ordered Ge0.5Sn0.5S0.5Te0.5 in Amm2 by rev-vdW-DF2 -> mass density 5.621 g/cm^3, average nearest-neighbor distance 2.678 Å, unit cell dimension a 4.210 Å, unit-cell parameter b 4.171 Å, c-axis lattice parameter 11.81 Å, average distance from the Ge site to the atoms in its nearest-neighbour shell 2.377 Å
CdPbSTe in P3m1 by PET-MAD-S 1.6 (machine-learned potential) -> single-crystal elastic constant C11 55.52 GPa, single-crystal elastic constant C12 26.80 GPa, single-crystal elastic constant C13 17.59 GPa, single-crystal elastic constant C33 45.22 GPa, single-crystal elastic constant C44 -24.26 GPa
ordered CsI0.5Br0.5 in Fm-3m by LAK -> softest optical mode frequency at q = 0 (negative if unstable) 57.85 cm-1
ordered Sn0.25Si0.75O2 in C2/m, 9 GPa by WC -> theoretical band gap 3.71 eV
scandium bismuth oxide ScBiO3 in Pm-3m by GGA-PBEsol -> enthalpy of formation -2.14 eV per atom
BiSbTe3, sheet, ε_biax = +0.8% in plane by HSE06@PBE -> electron affinity 4.16 eV
wurtzite CdS in P63mc, -0.8% biaxial strain in the (0001) plane by GGA-PBEsol -> theoretical direct band gap 0.961 eV; vs experiment: unstrained CdS (P63mc): band gap = 2.4 eV (295 K)
TaS2, sheet, +1.2% biaxial strain in its plane by GGA-PBE -> vacuum work function 6.06 eV
AsSbSTe2, sheet, ε_biax = +1% in plane by GGA-PBE -> ionization potential 5.04 eV
barium zirconium titanium oxide Ba3ZrTi2O9 in P-3m1 by GGA-PBEsol -> theoretical band gap 2.13 eV
cubic potassium cadmium fluoride in Pm-3m, 1.5 GPa by SevenNet-0 (machine-learned potential) -> average volume per atom 17.4 Å3/atom; vs experiment: KCdF3 (Pnma) at ambient pressure: volume = 16.13 Å³/atom (diffraction)
PdPtGeSi in Pm, (100) in-plane biaxial strain of -4.5% by PW91 -> electronic DOS g(E_F) 0.265 states/eV per atom
Mg2PBr in R3m by PBEsol+D3(BJ) -> enthalpy of formation -0.77 eV per atom
indium copper oxide InCu7O4 in C2/m, (001) in-plane biaxial strain of +2.25% by GGA-PBE -> theoretical direct band gap 0.606 eV
silver sodium chloride AgNaCl2 in R-3m by PET-OMat-S (machine-learned potential) -> enthalpy of formation -1.26 eV per atom
zirconium germanate in P321, 0.5 GPa by GGA-PBEsol -> average electron effective mass 0.68 m0
Fe3NiB4 in Pmn21, +1.5% biaxial strain in the (100) plane by GGA-PBEsol -> density of states within about 0.4 eV of the Fermi energy 0.639 states/eV per atom, electron spin polarization in an energy window around E_F -47.33 %, maximum local spin moment 1.201 Bohr magnetons, mean in-plane normal stress in the tension-positive convention 6.487 GPa
ordered W0.75Mo0.25Se2 in Pmm2, (010) in-plane biaxial strain of -1.5% by PBE+D3(BJ) -> maximum first-shell Se–neighbour separation r_max 2.526 Å, perpendicular strain ε_⊥ along the (010) normal 0.596 %
GeBi2Se2Te2 in Pmm2 by PET-OMAD-S (machine-learned potential) -> enthalpy of formation -0.13 eV per atom
VSnS2Se2 in P3m1, (0001) in-plane biaxial strain of +2% by PBE+D3(BJ) -> unit cell dimension a 3.620 Å, c-axis lattice parameter 11.54 Å, mass density 4.969 g/cm^3, average nearest-neighbor distance 2.536 Å, shortest S–X distance (X in the first shell) 2.410 Å, maximum first-shell S–neighbour separation r_max 2.577 Å
niobia in Pmmn by r²SCAN (remark: doubtful) -> average nearest-neighbor distance 1.855 Å
caesium carbonate in P6_3/mcm by rSCAN -> average volume per atom 20.4 Å3/atom; vs experiment: Cs2CO3 (P21/c): volume = 21.21 Å³/atom (diffraction)
titanium chromium nitride Ti2CrN3 in P-3m1, +4.5% shear, axes [1-100] and [0001] by SCAN -> density of states within about 0.2 eV of the Fermi energy 0.358 states/eV per atom, electron spin polarization in an energy window around E_F -1.08 %, maximum local spin moment 2.621 Bohr magnetons
SnSTe in P3m1, uniaxially strained by +2% along [0001] by r2SCAN+D3(BJ) -> density of states within about 0.4 eV of the Fermi energy 0.268 states/eV per atom, E_strained − E_unstrained 0.772 meV atom⁻¹, uniaxial stress (+ tensile, − compressive) 0.437 GPa